Computed values

r2SCAN predicts that monoclinic Mn1 Rh2 (space group No. 12) (remark: not the ground state) has an atomic volume of 13.9 Å3/atom. HSE06 predicts that monoclinic La6 S1 Sb3 Se2 (space group No. 12) has an atomic volume of 31.2 Å3/atom. PBEsol gives monoclinic Be1 Cd1 Se1 Te3 Zn2 (space group No. 6) (at 4 GPa) an atomic volume of 24.7 Å3/atom. SevenNet-0 (machine-learned potential) predicts that monoclinic As1 Ba2 Ga2 P3 Sr1 (space group No. 8) has an atomic volume of 27.0 Å3/atom. SevenNet-l3i5 (machine-learned potential) predicts that orthorhombic Hg3 Mg1 O4 (space group No. 65) has an atomic volume of 14.0 Å3/atom. WC gives trigonal Bi1 Hf1 La1 O6 (space group No. 149) an atomic volume of 15.0 Å3/atom. PET-OMat-S+D3(BJ) (machine-learned potential) predicts that tetragonal Be1 O1 (space group No. 136) (biaxially strained by +1.2% in the (001) plane) has an atomic volume of 7.3 Å3/atom. As measured, unstrained Be1 O1 (P42/mnm) has a volume of 6.97 Å³/atom (diffraction). HSE06 gives orthorhombic Hf1 O4 Sn1 (space group No. 65) an atomic volume of 12.3 Å3/atom.